| Compound | Space group | measured | Functional | Remark | Result |
|---|---|---|---|---|---|
| rock-salt CaSe | Fm-3m | - | RPBE | - | polycrystalline shear modulus G 29.8 GPa; E (polycrystalline average) 72.7 GPa; ν (polycrystalline) 0.220; elastic tensor component C11 91.3 GPa; elastic tensor component C12 19.3 GPa; elastic tensor component C13 19.3 GPa |
| TaCl5 | C2/m, no. 12 | formation enthalpy -205.2 kcal/mol (298 K) | revPBE | it relaxed far from the starting structure | formation enthalpy -1.4 eV per atom |
| Ba3Gd2P4S16 | Pbcn | - | HSEsol | - | Gd spin moment 6.99 μB |
| L10 FePt | P4/mmm | volume 13.80 Å³/atom (diffraction) | r²SCAN0 | - | V/N 14 A^3/atom |
| La4Cu6MnS10 | P-1, no. 2 | - | PBEsol | - | unit-cell parameter a 6.473 Å; lattice parameter b 7.217 Å; lattice parameter c 8.703 Å; unit-cell parameter α 83.32 deg; lattice angle β 74.23 deg; γ 89.81 deg |
| α-Bi2Se3 | - | Bi2Se3 (R-3m): Young's modulus 58.6 GPa (thin film on sapphire, approximate value) | PBE | - | polycrystalline shear modulus G 7.58 GPa; E (polycrystalline average) 18.6 GPa; ν (polycrystalline) 0.224; elastic tensor component C11 62.8 GPa; elastic tensor component C12 16.3 GPa; elastic tensor component C13 2.4 GPa |
| NdB6 | Pm-3m, no. 221 | formation enthalpy -327 kJ/mol (at 298 K) | revPBE | - | formation enthalpy -0.5 eV per atom |
| CoPt3 | Pm-3m, no. 221 | volume 14.06 Å³/atom (diffraction) | OFR2 | - | V/N 14 A^3/atom |